Computed values

| Crystal | Symmetry | Functional | Average volume per atom [Å³ per atom] | expt. |
|---|---|---|---|---|
| B1 HfN | - | DFT (LDA) | 11.1 | volume 11.53 Å³/atom (diffraction) |
| CdGeI4 | #6 | PBE+D3(BJ) | 35.4 | - |
| CoZrP2 | #129 | DFT-PBE | 14.4 | - |
| BaNbO3 | #221 | SevenNet-0 (machine-learned potential) | 14.3 | volume 13.18 Å³/atom (diffraction) |
| BaFe2P2 | #139 | DFT-PBEsol | 17.3 | volume 18.35 Å³/atom (diffraction) |
| Pb2SnS2Se | #5 | LAK | 29.7 | - |
| wolframite-type ZnWO4 | - | CHGNet 0.3.0 (machine-learned potential) | 11.6 | volume 11.03 Å³/atom (diffraction) |
| AuSn2 | I4/mmm | DFT (LDA) | 22.3 | AuSn2 (Pbca): volume 23.72 Å³/atom (diffraction) |
| fcc Th | - | r2SCAN+SOC | 32.3 | volume 32.86 Å³/atom (diffraction) |
| In2AlGaSSe3 | #156 | r2SCAN+D3(BJ) | 26.1 | - |
| chalcostibite CuSbS2 | - | DFT-PBEsol | 20.0 | volume 20.70 Å³/atom (diffraction) |
| D019 MoCo3 | - | EAM (force field) | 12.2 | volume 11.69 Å³/atom (diffraction) |
| Li2MgCd | #225 | DFT-PBE | 18.7 | - |
| CdMgSSe | #156 | MACE-MPA-0 (machine-learned potential) | 26.7 | - |
| GaNbS2Se2 | #6 | optB88-vdW | 23.5 | - |
| InAl4Sb5 | #44 | PET-OMat-S (machine-learned potential) | 31.4 | - |
| LaC2 | #69 | DFT-PBEsol | 16.5 | LaC2 (I4/mmm): volume 16.95 Å³/atom (diffraction) |
| Ba3Pd6P3Sb2As | Cm | DFT-PBEsol | 21.9 | - |
| PbSiGe10 | #1 | vdW-DF | 24.8 | - |
| Nb4C3N | #221 | DFT-r2SCAN | 11.1 | - |
| TiVGeSi3 | #5 | PET-OMat-S (machine-learned potential) | 14.0 | - |
| In2YScN4 | P3m1 | DFT-PBEsol | 15.6 | - |
| rock-salt MgS | Fm-3m | PET-OMAD-S (machine-learned potential) | 17.4 | volume 17.61 Å³/atom (diffraction) |
| HfTiC2 | #59 | PET-OMAD-S (machine-learned potential) | 11.1 | - |